At the DFT (PBEsol) level, Mg2ZrSiO6 (#146) shows a lowest optical-branch frequency at the BZ center (negative for an imaginary mode) of 209.9 cm^-1, a direction-averaged optical dielectric constant of 3.942, a static refractive index n(0) averaged over directions of 1.985 and a double refraction (ne − no) of -0.005.

At the PBEsol+SOC level, Mn2CoZnC (P4/mmm) shows a net magnetization of 0.98 Bohr magnetons per atom.

According to DFT (PBEsol), MgGeSe3 (#62) has a density of states N(E) averaged over approximately EF ± 0.4 eV of 0.354 states/eV per atom.

According to PET-MAD-S 1.6 (machine-learned potential), K2LiP (#63) has a lowest optical-branch frequency at the BZ center (negative for an imaginary mode) of 77.27 cm^-1.

At the r2SCAN meta-GGA level, La4Co2ZnCd2 (#6) (+3% (001) biaxial strain) shows a maximum distance from Cd to its first-shell neighbors of 3.556 angstrom and a perpendicular strain ε⊥ along the (001) normal of -3.160 %.

At the DFT (PBEsol) level, Cs2LiGaF6 (Fm-3m) shows a cell volume per atom of 15.3 Å³ per atom. In experiments on Cs2LiGaF6 (P-3m1), the volume is 17.20 Å³/atom (diffraction).

At the r2SCAN+D3(BJ) level, triclinic tetrathiafulvalene (C6H4S4) (under 0.5 GPa) (remark: doubtful) shows a CBM effective mass of 2.70 mₑ.

According to HSE06 hybrid DFT, MgSiCl6 (R-3) has a crystal density of 2.576 g/cc, a ⟨dNN⟩ of 2.255 angstrom, a lattice parameter a of 6.043 angstrom, a unit cell dimension c of 16.21 angstrom and an average nearest-neighbor distance at the 6-coordinate Mg site of 2.540 angstrom.

At the MACE-MPA-0 (machine-learned potential) level, AgInSeTe (#160) (+2.4% (0001) biaxial strain) shows an E_strained − E_unstrained of 8.205 meV atom⁻¹ and a mean in-plane stress σ∥ (positive = tensile) of 1.706 GPa.

At the HSE06 hybrid DFT level, rock-salt NbC (Fm-3m) shows a calculated energy gap of 0.00 eV. In the lab, NbC (Fm-3m) shows a band gap of 0 eV (NaCl type, a metal, no gap).

At the HSE06 hybrid DFT level, SnHgS2 (#156) shows a calculated energy gap of 0.56 eV.

At the TASK level, GeBrF3 (#36) (under 3 GPa) (remark: doubtful) shows a hole effective mass mh* harmonically averaged over directions of 3.644 mₑ.